First-principles data

According to PET-OMAD-S (machine-learned potential), TiW4 (R-3m, No. 166) has a V/N of 15.6 Å³ per atom. At the LDA level, B6Sc2Zr (R-3m, No. 166) shows a V/N of 9.7 Å³ per atom. As measured, Ag (Fm-3m) has a volume of 16.87 Å³/atom (diffraction). According to GGA-PBE, Ag has a V/N of 17.8 Å³ per atom. As measured, InSb (F-43m) has a volume of 34.12 Å³/atom (diffraction). At the LDA level, InSb shows a V/N of 33.3 Å³ per atom. At the PET-OMAD-S (machine-learned potential) level, HgZnS2 (R3m) shows a V/N of 22.1 Å³ per atom. Experiment gives LiC (Immm) at ambient pressure a volume of 11.99 Å³/atom (diffraction). At the GGA-PBEsol level, LiC (Immm) (at 8 GPa) shows a V/N of 10.0 Å³ per atom. As measured, unstrained Mg2Si (Fm-3m) has a volume of 21.22 Å³/atom (diffraction). According to PET-OMat-S (machine-learned potential), Mg2Si (Fm-3m) (+3% uniaxial strain along [001]) has a V/N of 21.9 Å³ per atom. At the r²SCAN level, TaWCo6 (P-6m2) shows a V/N of 11.4 Å³ per atom. According to GGA-PBE, Nb2VB6 (R-3m) has a V/N of 8.9 Å³ per atom. In the lab, Li3P (P63/mmc) shows a volume of 14.63 Å³/atom (167 K, diffraction). At the rSCAN level, Li3P (Fm-3m, No. 225) shows a V/N of 13.1 Å³ per atom. At the AM05 level, MgO2Zn (P4/mmm, No. 123) (biaxial ε∥ = -1.2%, (001) plane) shows a V/N of 9.5 Å³ per atom. At the PET-OMat-S (machine-learned potential) level, ZrTaNb2N4 (P4mm) shows a V/N of 11.2 Å³ per atom. When NiSi3P4 (I-42m) is measured, the volume is 17.22 Å³/atom (diffraction). At the LDA level, NiSi3P4 (I-42m) shows a V/N of 16.9 Å³ per atom. When LiAg2Sn (Fm-3m) is measured, the volume is 17.90 Å³/atom (293 K, diffraction). According to GGA-PBEsol, Heusler LiAg2Sn (Fm-3m) has a V/N of 17.5 Å³ per atom. In experiments on NW (P-6m2), the volume is 10.23 Å³/atom (diffraction). At the GGA-PBEsol level, WC-type NW shows a V/N of 10.1 Å³ per atom. According to PET-OMAD-S (machine-learned potential), Ca3N4SrZn2 (Amm2, No. 38) has a V/N of 16.4 Å³ per atom. In experiments on C2CaMgO6 (R-3), the volume is 10.71 Å³/atom (diffraction). At the PET-OMat-S (machine-learned potential) level, dolomite C2CaMgO6 (R-3, No. 148) shows a V/N of 11.1 Å³ per atom. According to PBE+D3(BJ), CdCl2-type Br2Cd (R-3m, No. 166) (uniaxial strain ∥ [11-20]: +3%) has a V/N of 29.4 Å³ per atom. At the GGA-PBE level, CdO4Zn3 (Pm-3m, No. 221) shows a V/N of 11.2 Å³ per atom. Experimentally, HgK2O2 (I4/mmm) has a volume of 21.42 Å³/atom (diffraction). At the GGA-PBE level, HgK2O2 (I4/mmm, No. 139) shows a V/N of 22.5 Å³ per atom. In the lab, Ca2N2Zn (I4/mmm) shows a volume of 16.26 Å³/atom (diffraction). According to GGA-PBEsol, Ca2N2Zn (I4/mmm, No. 139) has a V/N of 15.6 Å³ per atom. According to PET-OMat-S (machine-learned potential), As2BGa (R3m, No. 160) (uniaxial strain ∥ [0001]: +1.5%) has a V/N of 18.8 Å³ per atom. According to GGA-PBEsol, InGaAl2N4 (I-4) has a V/N of 11.8 Å³ per atom. According to PET-OMAD-S (machine-learned potential), Hg4SeTe3 (P-4m2) has a V/N of 33.1 Å³ per atom. In the lab, unstrained TaC (Fm-3m) shows a volume of 11.04 Å³/atom (diffraction). At the GGA-PBEsol level, rock-salt TaC (Fm-3m) (-1.6% biaxial strain in the (001) plane) shows a V/N of 10.7 Å³ per atom. Experimentally, unstrained AsB (F-43m) has a volume of 13.63 Å³/atom (diffraction). At the GGA-PBEsol level, c-AsB (uniaxial strain ∥ [001]: +0.8%) shows a V/N of 13.6 Å³ per atom. At the revTPSS level, AsB2N (P-4m2, No. 115) (uniaxial strain ∥ [110]: -3%) shows a V/N of 9.4 Å³ per atom. Experimentally, P2Pd2Sr (I4/mmm) has a volume of 17.48 Å³/atom (diffraction). According to optB88-vdW, P2Pd2Sr (I4/mmm, No. 139) has a V/N of 18.1 Å³ per atom. At the PET-OMat-S (machine-learned potential) level, AlGa3P4 (P-43m, No. 215) shows a V/N of 20.9 Å³ per atom. In experiments on unstrained IrO2 (P42/mnm), the volume is 10.68 Å³/atom (diffraction). At the LDA level, IrO2 (P42/mnm, No. 136) (biaxial ε∥ = +2.4%, (001) plane) shows a V/N of 10.6 Å³ per atom. In experiments on Mo (Im-3m), the volume is 15.58 Å³/atom (diffraction). According to GGA-PBEsol, Mo (Im-3m) has a V/N of 15.4 Å³ per atom. Measurements on unstrained CSi (F-43m) find a volume of 10.35 Å³/atom (diffraction). According to GFN1-xTB (tight binding), 3C-CSi (F-43m, No. 216) (uniaxial strain ∥ [001]: +1%) has a V/N of 11.3 Å³ per atom.